Cl6 Rb2 W1 in Fm$\bar{3}$m, 1.5 GPa by GGA-PBE → theoretical band gap E$_g$ 0.00 eV
Ba2 Pd5 Pt5 in Cmmm by LDA → theoretical band gap E$_g$ 0.00 eV
zinc-blende AlP in F-43m, +3% biaxial strain in the (111) plane by GGA-PBEsol → static relative permittivity 10.9 [experimental value: unstrained AlP (F-43m): static permittivity = 9.8 (compilation)]
Ge3 Sn1 in P3m1 by GGA-PBE → volumetric mass density 5.197 g/cc, average nearest-neighbor distance 2.560 Å, a-axis length 4.229 Å, unit-cell parameter c 13.89 Å, average distance from the Sn site to its 4 nearest neighbors 2.643 Å
B1 Ga1 In6 N8 in P$\bar{4}$2m by GGA-PBEsol → V/N 13.4 Å³ per atom
VWC2 in Pmm2, -1.5% biaxial strain in the (001) plane by GGA-PBEsol → V/N 9.5 Å³ per atom
InVSe4 in Cmmm, at 5 GPa by PET-OMat-S (machine-learned potential) → V/N 23.2 Å³ per atom
Mg1 Zn1 in P6$_3$/mmc by GGA-PBEsol → V/N 16.8 Å³ per atom
Cd1 Mg3 S6 Zn2 in P3m1 by PET-OMat-S (machine-learned potential) → Voigt–Reuss–Hill shear modulus 22.08 GPa, polycrystalline Young's modulus (Hill) 58.77 GPa, elastic stiffness c11 88.71 GPa, elastic stiffness c12 45.43 GPa, elastic stiffness c13 37.30 GPa, elastic stiffness c33 103.2 GPa
MgZn5O6 in Cm by HSE06@PBE → theoretical band gap E$_g$ 2.81 eV
Ag1 Cu1 Pd1 Sn1 in Pmm2, fixed AgCuNiSn cell by GGA-PBE → DOS within ~0.2 eV of E$_F$ 0.299 states/eV per atom
Ba2 Ir1 O4 in I4/mmm, -1.5% [100] uniaxial strain by LDA → DOS within ~0.2 eV of E$_F$ 0.468 states/eV per atom, total energy per atom referenced to zero strain 1.898 meV atom⁻¹, uniaxial normal stress (compression negative) -2.843 GPa